Computed values

Cd4S5Te2Zn3 in R3m, rhombohedral / r2SCAN / volume 25.3 A^3/atom
AuTi3 in P4/mmm, tetragonal / r2SCAN / D_calc 8.305 g/cm³ / mean distance to the closest neighbouring atom 2.857 Å / lattice parameter a 2.957 Å / unit-cell edge length c 7.789 Å / average distance from the Ti site to its 14 nearest neighbors 3.034 Å
AlSSi in C2/m, monoclinic / rVV10 / volume 21.9 A^3/atom
F6MnW in R-3, rhombohedral / PBEsol / heat of formation -2.29 eV per atom
S3SbZn in C2/m, monoclinic / HSE06+D3(BJ) (remark: doubtful: it relaxed to a cell whose proportions differ from the given one's by over 8%; without LO-TO splitting) / highest phonon wavenumber at q = 0 (without LO–TO splitting) 374 1/cm
Na2TlNbO4 in I-42m / GAM (remark: without LO-TO splitting) / highest phonon wavenumber at q = 0 (without LO–TO splitting) 767 1/cm
N2TaTi in Pmc21, orthorhombic / OFR2 / DOS near EF (about ±0.2 eV) 0.427 states/eV per atom
GaRuSc2 in P4/mmm, tetragonal, at 1.5 GPa / HSE06 / calculated band-gap energy 0.00 eV
K2S4SnSr in I-42m, tetragonal, -1.5% biaxial strain in the (001) plane / HSE06 / calculated smallest direct gap 3.524 eV
NiTa in P4/nmm, tetragonal / r2SCAN / wavenumber of the lowest-lying optical phonon at the Brillouin zone centre (negative if imaginary) 142.1 1/cm
CoMn2Sn in F-43m, cubic, +1% biaxial strain in the (111) plane / SCAN (remark: doubtful: the run may have ended in a false, metastable or unconverged electronic or spin state) / magnetic moment 2.26 μ_B/atom [lab value: unstrained CoMn2Sn (F-43m): saturation moment per atom 0.745 μB (polycrystal, 5 K, SQUID)]
Au2HfPd3 in Cmmm, orthorhombic / r2SCAN / volume 16.4 A^3/atom